| Crystal | Symmetry | Theory | Result | experimental value |
|---|---|---|---|---|
| LaScO3 | No. 156 | DFT (PBEsol) | lowest optical phonon frequency at Γ (imaginary shown as negative) 133.7 cm^-1; direction-averaged optical dielectric constant 5.080; polarization-averaged long-wavelength refractive index 2.254; refractive index difference n_e − n_o -0.054 | LaScO3 (Pnma): refractive index = 2.15 (film, ellipsometry at 400 nm) |
| BaSr2Sn3O9 | No. 164 | PET-OMat-S (machine-learned potential) | lowest optical phonon frequency at Γ (imaginary shown as negative) -125.1 cm^-1 | - |
| YNbSi2 | No. 26 | PET-OMAD-S (machine-learned potential) | lowest optical phonon frequency at Γ (imaginary shown as negative) 125.0 cm^-1 | - |
| InGa5P3As3 | No. 156 | PET-OMat-S+D3(BJ) (machine-learned potential) | lowest optical phonon frequency at Γ (imaginary shown as negative) 36.10 cm^-1 | - |